compound, symmetry, system, method, remark, result, experiment
rock-salt CsF, Fm-3m, +0.8% uniaxial strain along [001], DFT-PBEsol, -, E(ε) − E(0) 0.073 meV per atom; axial stress under uniaxial loading (tensile positive) 0.328 GPa, -
GaAgY4, P4/mmm, -, MACE-MPA-0 (machine-learned potential), without LO-TO splitting, highest-frequency Γ mode without LO–TO splitting 139 cm-1, -
hcp Au, P6_3/mmc, +0.5% uniaxial strain along [11-20], DFT-r2SCAN, -, mass density 18.59 g/cm³; mean nearest-neighbour distance 2.884 angstrom; shortest Au–neighbor distance in the first coordination shell 2.884 angstrom; distance from Au to its farthest first-shell neighbor 2.952 angstrom, "unstrained Au (ccp, Fm-3m): density = 19.32 g/cm³ (293 K)"
Nb2CaO6, C2/m, "+1% biaxial strain in the (001) plane, other dimensions held", vdW-DF, -, E(ε) − E(0) 2.378 meV per atom; direction-averaged in-plane stress σ_ip (positive for tension) 2.428 GPa, -
Mo3TiCN, Imm2, -, DFT-r2SCAN, -, cell parameter a 4.248 angstrom; length of lattice vector b 4.276 angstrom; unit-cell edge length c 7.992 angstrom; mass density 8.275 g/cm³; mean nearest-neighbour distance 2.086 angstrom, -
anti-CdI2-type Ta2C, -, -0.8% biaxial strain in the (11-20) plane, SCAN+rVV10, -, V/N 13 Å³ per atom, "unstrained Ta2C (P-3m1): volume = 13.77 Å³/atom (293 K, diffraction)"
InBPSb, R3m, -, SevenNet-0 (machine-learned potential), doubtful: it relaxed to a cell whose proportions differ from the given one's by over 8%, E_form 0.2 eV/atom, -
Mg5Se2STe2, Cm, -, PBEsol+D3(BJ), -, hole conductivity effective mass (directional harmonic mean) 0.598 m₀; Mg5Se3Te2–Mg5S3Te2 mixing energy (Imm2 endmembers as reference) 1.551 meV per atom, -
Zn2Ag3La, P6/mmm, -, SevenNet-0 (machine-learned potential), -, arithmetic mean of the Voigt and Reuss shear moduli 22.20 GPa; Young's modulus E in the Hill approximation 60.73 GPa; C11 101.0 GPa; C12 60.86 GPa; C13 61.73 GPa; C33 121.3 GPa, -
Al3Rh2Nb, P4/mmm, -, DFT-PBEsol, without LO-TO splitting, highest-frequency Γ mode without LO–TO splitting 397 cm-1, -
Li3Sn, Fm-3m, at 3 GPa, PET-OMAD-S (machine-learned potential), without LO-TO splitting, highest-frequency Γ mode without LO–TO splitting 392 cm-1, -
Ca3MnC4, C2/m, -, DFT-r2SCAN, -, density of states within about 0.2 eV of the Fermi energy 0.287 states/eV per atom; spin polarization P close to the Fermi level -32.22 %; largest on-site spin moment 2.769 μB, -
YInSc2Ga2N6, Cm, -, DFT-r2SCAN, -, electron band mass 0.56 m₀, -
ThCdF6, Fm-3m, -, DFT-HSE06, -, electron band mass 0.69 m₀, -
Zn6S3Se2Te, P3m1, -, DFT-r2SCAN, -, min. optical phonon freq. at Γ (imag. as negative) 32.56 cm-1, -
TaLuO4, Cmcm, -, SevenNet-0 (machine-learned potential), -, arithmetic mean of the Voigt and Reuss shear moduli 32.83 GPa; Young's modulus E in the Hill approximation 84.96 GPa; Voigt-Reuss-Hill Poisson ratio ν_VRH 0.294; longitudinal sound velocity v_l (polycrystalline) 3.934 km/s; transverse sound velocity v_t of the polycrystalline aggregate 2.126 km/s; θ_D from elastic constants 280.4 K, -
GeSi4C5, I-4m2, -, DFT-r2SCAN, -, mass density 3.827 g/cm³; mean nearest-neighbour distance 1.897 angstrom; cell parameter a 3.110 angstrom; unit-cell edge length c 21.98 angstrom; average distance from the Ge site to its 4 nearest neighbors 1.956 angstrom, -
MgSr2S3, P-3m1, -, LMBJ, -, calculated minimum direct band gap 4.254 eV, -
Pd4Ni, I4/mmm, +2% uniaxial strain along [110], DFT-HSE06, -, density of states within about 0.2 eV of the Fermi energy 0.488 states/eV per atom; spin polarization P close to the Fermi level -60.86 %; largest on-site spin moment 1.371 μB; E(ε) − E(0) 1.544 meV per atom; axial stress under uniaxial loading (tensile positive) 1.727 GPa, -
WTe3Se8, R-3m, at 2 GPa, r²SCAN+rVV10, -, density of states within about 0.4 eV of the Fermi energy 0.359 states/eV per atom, -
Ca2RbCsSb2, P4mm, -, PET-OMat-S (machine-learned potential), -, E_form -0.8 eV/atom, -
inverse spinel Fe3O4, -, at 10 GPa, DFT-PBEsol, "doubtful: the run may have ended in a false, metastable or unconverged electronic or spin state", min. optical phonon freq. at Γ (imag. as negative) 169.8 cm-1, -
MgBi2Te4, R-3m, -, optB86b-vdW, -, V/N 32 Å³ per atom, -
Nb2Ta2CN, P3m1, -2% biaxial strain in the (0001) plane, PET-MAD-S 1.6 (machine-learned potential), -, min. optical phonon freq. at Γ (imag. as negative) 51.05 cm-1, -